At the PBE level, P-site As (AsP) in MoP [P3m1, trigonal] (1-in-18 doping, with -0.8% equibiaxial strain parallel to (0001)) shows a density of electronic states g(E) within roughly 0.4 eV on either side of the Fermi level of 0.395 states/eV per atom. At the PBEsol level, a neutral Pt-on-Mo antisite defect (PtMo) in MoPt₂ [Immm, orthorhombic] (supercell of 27 atoms) shows a density of electronic states g(E) within roughly 0.4 eV on either side of the Fermi level of 0.669 states/eV per atom. According to PBE0, Cs2NaCoF6 [R-3m] has a total magnetic moment per atom of 0.20 μ_B/atom. According to SevenNet-l3i5 (machine-learned potential), CoCuAl [F4̄3m, cubic] has a lowest ω_opt(Γ) (< 0 if imaginary) of 244.9 cm⁻¹. According to PBEsol, K₆Au₂Si₃Ge₅ [Pm, monoclinic] has a hole effective mass (harmonic mean over directions) of 0.497 m_0 and a mixing energy relative to K₃AuGe₄ and K₃AuSi₄ in the Pmmn structure of 4.861 meV atom⁻¹. At the MACE-MPA-0 (machine-learned potential) level, the (110) surface of CrCo2Si [Fm-3m] (3.9 Å film) shows a surface energy σ of 1.92 J m⁻². At the WC level, O substituting for N in HfWN2 [P-6m2] (1 in 18) shows a density of electronic states g(E) within roughly 0.4 eV on either side of the Fermi level of 0.406 states/eV per atom. At the LDA level, CuGaGe₂O₆ [R3, rhombohedral] shows a unit-cell edge length a of 4.967 Å and a unit-cell parameter c of 13.15 Å. According to PBEsol, In-site Pb (PbIn) in ScInGa₂O₆ [R3, rhombohedral] (1/4 substitution) has a substitutional energy of 2.42 eV. At the HSE06 level, Sr-site Mg (MgSr) in Ba₃SrS₄ [Pm3̄m, cubic] (1/4 substitution) shows a calculated widest gap in the density of states around E_F of 3.229 eV and a calculated ε(lowest unoccupied) − ε(highest occupied) of 3.229 eV. Experiment gives AgInW2O8 (P2/c) a band gap of 3.12 eV (nanostructure, UV-vis diffuse reflectance). According to HSE03, AgInW₂O₈ [P2/c, monoclinic] has a calculated band gap of 3.04 eV. According to PBE, a (010)-oriented surface of AlBN₂ [Cm, monoclinic] (6.8 Å thick layer) has an electron affinity (EA) of 2.75 eV. Measurements on LaLuO3 (perovskite, Pnma) find an optical gap of 5.6 eV. According to PBE0@PBE, LaLuO₃ [P3m1, trigonal] has a calculated minimum direct energy gap of 6.803 eV. At the SCAN level, neutral H in an interstitial position (Hᵢ) in GeSi₂ [Imm2, orthorhombic] (supercell of 30 atoms) shows a calculated widest gap in the density of states around E_F of 0.596 eV and a calculated ε(lowest unoccupied) − ε(highest occupied) of 0.000 eV. At the PET-OMAD-S (machine-learned potential) level, Si₃Ge₅ [P4̄3m, cubic] shows an isotropic shear modulus μ (Hill approximation) of 44.48 GPa, an aggregate Young's modulus Y (VRH) of 110.6 GPa, a ΔH_mix from the Fd3̄m end members Si and Ge of 11.19 meV atom⁻¹, a ν (Hill average) of 0.243, a Vickers hardness (empirical model) of 6.716 GPa and a longitudinal wave velocity of the polycrystalline aggregate of 5.515 km s⁻¹. According to PBEsol, a neutral S monovacancy (VS) (next to 1 Cd and 3 Mg) in MgCdHgS₃ [P3m1, trigonal] (supercell of 24 atoms) has an average outward movement of the atoms coordinating the defect site of -0.190 Å and a largest atomic shift in the host crystal of 0.782 Å.